Computed values

Crystal; Symmetry; Theory; Modulus of rigidity [GPa]; Modulus of elasticity in tension [GPa]; lab value
tetragonal FeGaAlSe₄; I-4, tetragonal; r²SCAN; 22; 56; -
cinnabar-type mercuric selenide; -; r²SCAN; 11; 26; HgSe (F-43m): shear modulus 14.8 GPa (isotropic average of measured elastic constants)